Simulation summary

r²SCAN run on CdZn2S3 [Cc], at 4 GPa finished: volume per atom = 20.3 A^3/atom
r²SCAN run on Al3AuZr2 [#166] finished: computed electronic band gap = 0.00 eV
r2SCAN+SOC run on HfSnK2Se4 [#10] finished: computed electronic band gap = 0.22 eV
WC run on Al2ZnO4 spinel, ε_[110] = -2.25%, uniaxial finished: volume per atom = 9.5 A^3/atom; vs experimental value: unstrained Al2ZnO4 (Fd-3m): volume = 9.44 Å³/atom (diffraction)
optB86b-vdW run on Zr6Ti4AgAu [I4/mmm] (remark: doubtful: it includes the strain energy of another functional's geometry) finished: E_form = -0.10 eV per atom
r2SCAN+D3(BJ) run on InFBrI [#160] finished: E_form = -1.38 eV per atom
HSE06 run on Al2RhRu2Nb [#99] finished: E_form = -0.88 eV per atom
MACE-MPA-0 (machine-learned potential) run on ZnSr2O3 [#62], +2% equibiaxial strain in (100) finished: strain energy = 4.595 meV atom⁻¹, average in-plane stress (tensile positive) = 2.292 GPa
BEEF-vdW run on Ca2SeH2 [#139], at the lattice parameters of Sr2SeH2 finished: computed electronic band gap = 1.87 eV
HSE06+D3 run on LuHTeSe [Pm] finished: volume per atom = 26.5 A^3/atom
r²SCAN run on Mg2SeTe [#166], under 4 GPa pressure finished: volume per atom = 21.9 A^3/atom
PET-OMat-S (machine-learned potential) run on Zn3LiZr4 [#123] finished: GH = 32.80 GPa, Young's modulus E in the Hill approximation = 87.17 GPa, C11 = 104.9 GPa, C12 = 75.46 GPa, C13 = 75.57 GPa, C33 = 101.1 GPa